GFN1-xTB (tight binding) predicts that N₄NbTi₃ [Cmmm] has a polycrystalline shear modulus in the Voigt-Reuss-Hill approximation of 119.1 GPa, an E_VRH of 306.8 GPa, a polycrystalline Poisson's ratio ν (Hill average) of 0.288, a longitudinal wave speed cL in a polycrystal of 7.493 km s⁻¹, a polycrystalline shear wave velocity of 4.088 km s⁻¹ and a Debye temperature derived from elastic moduli of 664.6 K. DFT-PBEsol gives hexagonal B₂Nb a polycrystalline shear modulus in the Voigt-Reuss-Hill approximation of 225.3 GPa, an E_VRH of 541.6 GPa, an elastic constant C11 of 631.0 GPa, an elastic constant C12 of 113.8 GPa, an elastic constant C13 of 193.5 GPa and an elastic constant C33 of 469.1 GPa. In the lab, it shows a Young's modulus of 637 GPa (298 K). PET-OMAD-S (machine-learned potential) predicts that C₄Nb₃Ti [Pm3̄m] has a polycrystalline shear modulus in the Voigt-Reuss-Hill approximation of 151.4 GPa, an E_VRH of 381.6 GPa, a highest Gamma-point phonon wavenumber of the calculated cell of 597.2 cm^-1, an E_mix (ref. TiC and NbC, both Fm3̄m) of -25.90 meV per atom, a polycrystalline Poisson's ratio ν (Hill average) of 0.260 and a longitudinal wave speed cL in a polycrystal of 8.039 km s⁻¹. PET-OMAD-S (machine-learned potential) gives matlockite-type BaFI [P4/nmm] a polycrystalline shear modulus in the Voigt-Reuss-Hill approximation of 12.74 GPa, an E_VRH of 33.36 GPa, an elastic constant C11 of 48.61 GPa, an elastic constant C12 of 21.20 GPa, an elastic constant C13 of 25.86 GPa and an elastic constant C33 of 29.11 GPa. Experimentally, it has a C11 of 55.8 GPa (sound velocities) and a C33 of 31.9 GPa (sound velocities). PET-OMat-S (machine-learned potential) gives C₂MoNbTa [R3m] a polycrystalline shear modulus in the Voigt-Reuss-Hill approximation of 123.7 GPa, an E_VRH of 321.1 GPa, an elastic constant C11 of 459.3 GPa, an elastic constant C12 of 145.5 GPa, an elastic constant C13 of 188.0 GPa and an elastic constant C33 of 426.5 GPa. PET-OMAD-S (machine-learned potential) gives AlCu₂Ti [P4mm] a polycrystalline shear modulus in the Voigt-Reuss-Hill approximation of 35.99 GPa, an E_VRH of 98.66 GPa, an elastic constant C11 of 151.1 GPa, an elastic constant C12 of 104.2 GPa, an elastic constant C13 of 125.5 GPa and an elastic constant C33 of 132.1 GPa. PET-OMat-S (machine-learned potential) gives AlCuIrRu [P4mm] a polycrystalline shear modulus in the Voigt-Reuss-Hill approximation of 78.59 GPa, an E_VRH of 207.9 GPa, an elastic constant C11 of 294.2 GPa, an elastic constant C12 of 144.0 GPa, an elastic constant C13 of 182.4 GPa and an elastic constant C33 of 194.0 GPa. PET-OMAD-S (machine-learned potential) gives alpha-Ti [P6₃/mmc] a polycrystalline shear modulus in the Voigt-Reuss-Hill approximation of 47.73 GPa, an E_VRH of 124.9 GPa, an elastic constant C11 of 174.6 GPa, an elastic constant C12 of 79.09 GPa, an elastic constant C13 of 68.95 GPa and an elastic constant C33 of 195.8 GPa. Experimentally, Ti (P63/mmc) has a shear modulus of 43.4 GPa (single crystal, Hill average of measured single-crystal constants), a Young's modulus of 107 GPa (in tension), a C11 of 162.4 GPa (α, hexagonal close-packed, single crystal, 298 K, adiabatic), a C12 of 92 GPa (hcp, single crystal, 298 K), a C13 of 69 GPa (hcp alpha, single crystal, ultrasonic) and a C33 of 181 GPa (α (hcp), single crystal, 298 K). PET-OMat-S (machine-learned potential) gives ZrTiC2 [P4/nmm] (2 + 2 superlattice) a polycrystalline shear modulus in the Voigt-Reuss-Hill approximation of 158.7 GPa, an E_VRH of 384.1 GPa, a polycrystalline Poisson's ratio ν (Hill average) of 0.210, a longitudinal wave speed cL in a polycrystal of 8.662 km s⁻¹, a polycrystalline shear wave velocity of 5.247 km s⁻¹ and a Debye temperature derived from elastic moduli of 759.5 K. DFT-PBEsol predicts that AlGaN₂ [P3m1] has a polycrystalline shear modulus in the Voigt-Reuss-Hill approximation of 112.4 GPa, an E_VRH of 283.1 GPa, an elastic constant C11 of 362.0 GPa, an elastic constant C12 of 132.3 GPa and an elastic constant C13 of 97.92 GPa. PET-OMAD-S (machine-learned potential) gives rock-salt ZnO [Fm-3m] a polycrystalline shear modulus in the Voigt-Reuss-Hill approximation of 71.32 GPa, an E_VRH of 188.0 GPa, an elastic constant C11 of 238.9 GPa, an elastic constant C12 of 138.3 GPa, an elastic constant C44 of 90.15 GPa and a highest Gamma-point phonon wavenumber of the calculated cell of 456.0 cm^-1. In experiments on ZnO (P63mc), the Young's modulus is 120 GPa (303 K). In experiments on ZnO (wurtzite, P63mc), the shear modulus is 44 GPa (ceramic). DFT-PBEsol predicts that AlGa₂N₃ [I4̄m2] (biaxial ε∥ = +0.5%, (001) plane) has a polycrystalline shear modulus in the Voigt-Reuss-Hill approximation of 109.0 GPa, an E_VRH of 274.6 GPa, an elastic constant C11 of 370.1 GPa, an elastic constant C12 of 54.00 GPa and an elastic constant C13 of 150.5 GPa. PET-OMat-S (machine-learned potential) gives Be [P6₃/mmc] a polycrystalline shear modulus in the Voigt-Reuss-Hill approximation of 127.0 GPa, an E_VRH of 281.6 GPa, an elastic constant C11 of 269.9 GPa, an elastic constant C12 of 65.91 GPa, an elastic constant C13 of 18.89 GPa and an elastic constant C33 of 333.9 GPa. In the lab, Be (P63/mmc) shows a shear modulus of 143 GPa (hcp), a Young's modulus of 310 GPa (wire), a C11 of 298.2 GPa (hexagonal), a C12 of 26.8 GPa (single crystal, 300 K), a C13 of 14 GPa (hcp, single crystal, 298 K) and a C33 of 342.2 GPa (hexagonal, single crystal, 75 K). PET-OMAD-S (machine-learned potential) gives ScAg4 [I4/m] a polycrystalline shear modulus in the Voigt-Reuss-Hill approximation of 41.58 GPa, an E_VRH of 110.7 GPa, an elastic constant C11 of 145.5 GPa, an elastic constant C12 of 82.55 GPa, an elastic constant C13 of 96.70 GPa and an elastic constant C33 of 136.2 GPa. DFT-PBEsol gives fluorite-type Cl₂Sr a polycrystalline shear modulus in the Voigt-Reuss-Hill approximation of 14.90 GPa, an E_VRH of 39.55 GPa, an elastic constant C11 of 72.91 GPa, an elastic constant C12 of 20.92 GPa and an elastic constant C44 of 10.08 GPa. Experiment gives it a shear modulus of 16.1 GPa (fluorite), a C11 of 70.2 GPa, a C12 of 16.4 GPa (195 K, ultrasonic pulse echo) and a C44 of 9.72 GPa. PET-OMAD-S (machine-learned potential) predicts that Li2AgPb [F-43m] has a polycrystalline shear modulus in the Voigt-Reuss-Hill approximation of 15.52 GPa, an E_VRH of 41.66 GPa, an elastic constant C11 of 49.04 GPa, an elastic constant C12 of 41.53 GPa, an elastic constant C44 of 35.70 GPa and a polycrystalline Poisson's ratio ν (Hill average) of 0.342.